DFT results

| crystal | symmetry | system | lab value | theory | result |
|---|---|---|---|---|---|
| cubic barium calcium tungstate | - | without spin polarization | Ba2CaWO6 (I4/m): volume = 14.76 Å³/atom (diffraction) | r²SCAN | volume per atom 14.8 Å³ per atom |
| Ag₂HgSnTe₄ | I-42m | - | - | HSE06+D3 | volume per atom 32.1 Å³ per atom |
| vanadium diselenide | P6₃/mmc | - | - | r2SCAN+rVV10 | crystallographic density D_x 5.64 g/cm³; decomposition energy (negative if stable) 10 meV atom⁻¹; cohesive energy (E_coh) 4.29 eV per atom; DOS at E_F 0.22 per eV per atom |
| zinc titanium nitride | Pna2₁ | point defect In_Ti | - | the study of a defect (r2SCAN, against HSE06's band edges) | defect formation energy (DFE) with E_F at the center of the band gap, under defect-favoring growth conditions 1.05 eV |
| copper(I) tetracyanoborate | P-43m | - | - | r²SCAN | depth of the in-gap state of the self-trapped hole 0.72 eV; hole self-trapping energy 0.28 eV |
| chalcopyrite BCuSe₂ | - | point defect Si_Se | - | r2SCAN, against HSE06's band edges | defect acceptor level above the valence band edge 1.09 eV; deepest defect level measured from the nearest band edge 1.09 eV |
| Co₄Fe₅(112) surface | I4/mmm | - | - | r²SCAN | surface formation energy 2.81 J m-2 |
| F₃Ga₄Ge₂HO₉ | Pc | - | - | HSE | theoretical E_g 5.00 eV |
| ordered TbTe₀.₂₅S₀.₇₅ | P6₃/mmc | - | - | r²SCAN | A({0001})/A_total from the Wulff construction 5.6 % |
| C₂Ca₂Mn₂N | C2/m | - | - | r²SCAN | volume per atom 13.5 Å³ per atom |
| La₇Ni₃ | P6₃mc | - | volume = 28.83 Å³/atom (diffraction) | r²SCAN | volume per atom 28.4 Å³ per atom |
| Ba₂Pd₇ | R-3m | - | - | r²SCAN | crystallographic density D_x 9.38 g/cm³; decomposition energy (negative if stable) -2 meV atom⁻¹; cohesive energy (E_coh) 4.11 eV per atom; DOS at E_F 0.73 per eV per atom |
| Ru2CrGe | Fm-3m | - | ordered moment = 1.45 μB (Heusler, for Cr, powder neutron diffraction) | r²SCAN | largest site-resolved magnetic moment 2.33 μ_B; magnetisation μ_0M 0.00 T; min(E_non-FM) − E_FM -62 meV per magnetic atom |
| Y4HfN5 | Immm | - | - | r²SCAN | total magnetic moment per atom 0.00 μB per atom |
| Hf₃O₈Sn | P-1 | - | - | r2SCAN+rVV10 | volume per atom 11.6 Å³ per atom |
| brookite titania | - | vanadium substituting for titanium | - | r2SCAN, against HSE06's band edges | E_C − E_D 1.48 eV; defect acceptor level above the valence band edge 2.96 eV; deepest defect level measured from the nearest band edge 1.48 eV |